Simulation summary

compound; symmetry; theory; result; expt.
C₂₄H₂₄Cl₆Cu₂N₄O₈; P1̄, no. 2; r2SCAN+rVV10; "mean atoms-in-molecules (AIM) basin volume for N 13.4 Å3; mean atoms-in-molecules (AIM) basin volume for H 6.1 Å3; mean atoms-in-molecules (AIM) basin volume for Cu 9.3 Å3; mean atoms-in-molecules (AIM) basin volume for C 9.3 Å3; mean atoms-in-molecules (AIM) basin volume for O 14.8 Å3; mean atoms-in-molecules (AIM) basin volume for Cl 30.3 Å3"; -
PdCu₂AgAu; C2/m, no. 12; r2SCAN meta-GGA; "unscreened Drude plasma energy 6.79 eV; minimum principal-axis bare plasma energy ħω_p,min 6.27 eV; Q_LSP (−ε′/ε″) at 633 nm 0.68; total solar absorptance of an opaque surface 29 %; luminous transmittance T_lum for a 10 nm thin film 33 %; width of the hyperbolic frequency range 0.00 eV"; -
TaPdPt; Ama2, no. 40; r2SCAN meta-GGA; "distance between the nearest tantalum and platinum atoms 2.70 Å; distance between the nearest palladium and platinum atoms 2.73 Å"; -
Mg₄MnTa₃N₈; R3̄m, no. 166; r2SCAN meta-GGA; "mean atoms-in-molecules (AIM) basin volume for Mg 4.7 Å3; mean atoms-in-molecules (AIM) basin volume for Mn 8.7 Å3; mean atoms-in-molecules (AIM) basin volume for Ta 9.9 Å3; mean atoms-in-molecules (AIM) basin volume for N 13.7 Å3"; -
YMg₃Ni₂; C2/m, no. 12; r2SCAN meta-GGA; "interband ε_2 at 0.5 eV 111; interband ε_2 at 0.75 eV 55; interband ε_2 at 1 eV 37; interband ε_2 at 1.25 eV 26; interband ε_2 at 1.5 eV 20; interband ε_2 at 2 eV 15"; -
ordered Zr₀.₈Ti₀.₂Ru; P4/mmm, no. 123; r2SCAN meta-GGA; mean imaginary part of the interband dielectric function from 800 to 2500 nm 28; -
MgAg₃Au₄; I4/mmm, no. 139; r2SCAN meta-GGA; "distance between the nearest silver and gold atoms 2.87 Å; distance between the nearest magnesium and gold atoms 2.87 Å; nearest-neighbour Ag–Ag distance 2.91 Å"; -
CsNa₂TlI₄; P2/m, no. 10; r2SCAN+rVV10; "hole effective mass m_h* at 9° from [001] 0.64 mₑ; hole effective mass along the b axis 2.1 mₑ; effective mass of holes at 9° to the bc-plane normal 5.4 mₑ"; -
Cs₂K₂NaReO₆; C2/m, no. 12; r2SCAN+SOC; r2SCAN+SOC band gap 2.45 eV; -
BaOsCl₆; R3̄m, no. 166; r2SCAN+rVV10; "antiferromagnetic ordering temperature 42 K; mean-field ordering temperature 61 K; paramagnetic Curie temperature θ_p -77 K; total magnon bandwidth W_mag 16 meV; maximum magnon velocity 8.8 km s⁻¹; lowest magnon velocity 7.3 km s⁻¹"; -
SrFe₂PN; Cmcm, no. 63; HSE06 hybrid DFT; theoretical E_g 0.00 eV; -
Ba₂AgGa₃; Fmmm, no. 69; r2SCAN meta-GGA; "elastic modulus c11 68.5 GPa; elastic modulus c12 25.7 GPa; elastic modulus c13 28.2 GPa; elastic modulus c22 60.2 GPa; elastic modulus c23 23.9 GPa; elastic modulus c33 71.0 GPa"; -
RbLaCdS₃; Cmcm, no. 63; r2SCAN+rVV10; "energy above the hull (EAH) 32 meV per atom; E_coh 4.29 eV per atom; ρ 4.15 g/cc"; -
RhPd₅; P4/mmm, no. 123; r2SCAN meta-GGA; "absorption cross section per unit volume of a small sphere in water from 400 to 700 nm 13 μm²/μm³; absorption cross section per unit volume of a small sphere in water from 700 to 1350 nm 2.7 μm²/μm³"; -
C₁₆H₆AuCuF₁₀N₂; P1, no. 1; r2SCAN+rVV10; average volume per atom 11.2 A^3/atom; volume 12.25 Å³/atom (173 K, diffraction)
L12 ThRh₃; -; r2SCAN meta-GGA; "interband ε_2 at 0.5 eV 17; interband ε_2 at 0.75 eV 42; interband ε_2 at 1 eV 33; interband ε_2 at 1.25 eV 36; interband ε_2 at 1.5 eV 52; interband ε_2 at 2 eV 16"; -
BaPdAuIn; R3m, no. 160; r2SCAN meta-GGA; "number of 5s electrons per indium atom in filled states 1.4; band center ε_5s − E_F of occupied In states -5.89 eV; number of 5p electrons per indium atom in filled states 2.5; band center ε_5p − E_F of occupied In states -2.73 eV"; -
NASICON-type CaTi₄(PO₄)₆; -; r2SCAN meta-GGA; "number of 3d electrons per titanium atom in filled states 1.9; band center ε_3d − E_VBM of occupied Ti states -3.80 eV; number of 3p electrons per phosphorus atom in filled states 1.0; band center ε_3p − E_VBM of occupied P states -5.08 eV; number of 2p electrons per oxygen atom in filled states 5.0; band center ε_2p − E_VBM of occupied O states -2.79 eV"; -
Hf₂NbCu; P4/mmm, no. 123; r2SCAN meta-GGA; "absorption cross section per unit volume of a small sphere in water from 400 to 700 nm 17 μm²/μm³; absorption cross section per unit volume of a small sphere in water from 700 to 1350 nm 4.7 μm²/μm³"; -
Sb2OSe2; C2/m; r2SCAN+rVV10; "effective mass of holes at 19° to the ab-plane normal 0.79 mₑ; hole effective mass along the b axis 0.98 mₑ; m* of holes at 19° from the a-axis 4.8 mₑ"; -
ordered AuIn₁.₅Ga₀.₅; P4̄m2, no. 115; r2SCAN meta-GGA; formation energy per atom -0.27 eV per atom; -
Sr₂Ag₃RuO₆; C2/m, no. 12; r2SCAN meta-GGA; ρ 5.81 g/cc; -
CsHg2Br4; P1; r2SCAN+rVV10; formation energy per atom -0.93 eV per atom; -
AgCuF₆; P312, no. 149; r2SCAN meta-GGA; "effective density of states at the valence band edge at 300 K 5.8e+19 cm⁻³; spacing between the uppermost valence band and the next one of like spin 0.29 eV; depth of the opposite-spin valence-band top below the VBM 0.49 eV"; -
Sc₂Fe₅ZnB₂; P4/mbm, no. 127; r2SCAN meta-GGA; "electric field gradient V_zz at Sc 1.23 ×10²¹ V/m²; electric field gradient asymmetry η at the scandium nucleus 0.97; abs(C_Q) for Sc 6.55 MHz; position of the highest-frequency peak in the scandium NQR spectrum 1.26 MHz; electric field gradient V_zz at Zn 1.78 ×10²¹ V/m²; electric field gradient asymmetry η at the zinc nucleus 0.00"; -
breyite (CaSiO₃); -; r2SCAN meta-GGA; "elastic modulus c44 29.8 GPa; elastic modulus c55 33.9 GPa; elastic modulus c66 52.0 GPa; elastic modulus c14 -3.5 GPa; elastic modulus c15 5.0 GPa; elastic modulus c16 -13.1 GPa"; -
CaLaCuGaO₅; Cm, no. 8; r2SCAN+U; "number of 4s electrons per gallium atom in filled states 0.5; band center ε_4s − E_VBM of occupied Ga states -6.37 eV; number of 4p electrons per gallium atom in filled states 0.8; band center ε_4p − E_VBM of occupied Ga states -4.09 eV; number of 2p electrons per oxygen atom in filled states 5.0; band center ε_2p − E_VBM of occupied O states -2.95 eV"; -
Ba₂AuSb₃; Fmmm, no. 69; r2SCAN+rVV10; density of states at the Fermi level 0.31 per eV per atom; -
KAg2Br3; Pmmn; r2SCAN+rVV10 shifted to the HSE06 gap; "long-wavelength limit of the optical refractive index n_∞ 1.94; ε_inf 3.75; refractive index at 589 nm 1.99; static electronic birefringence 0.009; birefringence at 589 nm 0.015; ν_d 24"; -
Ba₂AmSbO₆; R3̄, no. 148; r2SCAN meta-GGA; "distance between the nearest antimony and oxygen atoms 2.00 Å; distance between the nearest americium and oxygen atoms 2.31 Å; distance between the nearest barium and oxygen atoms 2.79 Å"; -
Na₅VCl₈; Cmmm, no. 65; r2SCAN+U+rVV10; paramagnetic Curie temperature θ_p -1.0 K; -
La8SnBi4Te3; R-3m; r2SCAN+rVV10; bulk modulus B 55 GPa; -